SnSi5 (space group P2/c) | GFN1-xTB (tight binding) | bulk modulus: 84 GPa
ordered PbSe$_{0.5}$S$_{0.5}$ (space group P4/mmm, tetragonal), -1.5% biaxial strain in the (001) plane | r2SCAN | calculated band gap: 0.43 eV; vs expt.: unstrained PbSe0.5S0.5 (alloy, Fm-3m): band gap 0.33 eV (300 K)
YGaCO (space group R-3m, rhombohedral) | SevenNet-0 (machine-learned potential) | elastic constant C44: 65.32 GPa | Poisson's ratio (Hill average): 0.303 | longitudinal speed of sound in a polycrystal: 6.664 km/s | transverse speed of sound in a polycrystal: 3.540 km/s | elastic Debye temperature: 489.9 K
HfS3 (space group P21/m), +1% uniaxial strain along [010] | rev-vdW-DF2 | energy relative to the unstrained cell: 0.858 meV/atom | uniaxial stress, positive in tension: 1.439 GPa
RePt$_{3}$O$_{6}$ (space group Cmmm, orthorhombic) | r2SCAN | density of states within about 0.2 eV of the Fermi level: 0.390 states/eV per atom
WMo$_{2}$Se$_{6}$ (space group P-6m2, hexagonal), +3% biaxial strain in the (0001) plane | DD-r2SCANH | calculated band gap: 1.08 eV
GaAlPAs (space group P3m1, trigonal), +3% biaxial strain in the (0001) plane | PBEsol | lowest optical phonon at the zone centre (negative if imaginary): 78.10 cm⁻¹
TiCo$_{2}$IrSi$_{5}$ (space group P3m1, trigonal), -1% biaxial strain in the (0001) plane | MS-PBEl | density of states within about 0.2 eV of the Fermi level: 0.507 states/eV per atom | energy relative to the unstrained cell: 2.459 meV/atom | mean in-plane stress, positive in tension: -2.364 GPa
ZrWN2 (space group P-6), -2% biaxial strain in the (0001) plane | r2SCAN | lattice constant a: 5.168 Å | lattice constant c: 5.930 Å | density: 11.01 g/cm³ | mean distance to the nearest neighbour: 2.082 Å | shortest distance from W to its first shell of neighbours: 1.984 Å | longest distance from W to its first shell of neighbours: 2.142 Å
Al$_{2}$TaC$_{2}$ (space group C2/c, monoclinic) | PET-OMat-S (machine-learned potential) | shear modulus (Hill average): 39.00 GPa | Young's modulus (Hill average): 106.9 GPa | Poisson's ratio (Hill average): 0.371 | longitudinal speed of sound in a polycrystal: 5.135 km/s | transverse speed of sound in a polycrystal: 2.325 km/s | elastic Debye temperature: 341.7 K
ordered Hg$_{0.2}$Mg$_{0.8}$O (space group I4/mmm, tetragonal) | r2SCAN | formation energy: -2.33 eV/atom
K6H4ClF (space group C2/m) | HSE06 | mean electron effective mass: 0.54 m_e
Fe$_{5}$Co$_{6}$Ga (space group Cmmm, orthorhombic) | PET-OMat-S (machine-learned potential) | volume: 11.6 Å³/atom
NaSbS2 (space group C2/c) | HSE06 | formation energy: -0.72 eV/atom
RuNb3C2N2 (space group P3m1) | HSE06 | calculated band gap: 0.00 eV
Mo$_{3}$Co$_{2}$NiSi$_{3}$ (space group P3m1, trigonal), +1% uniaxial strain along [1-100] | r2SCAN | mean transverse strain: -0.414 %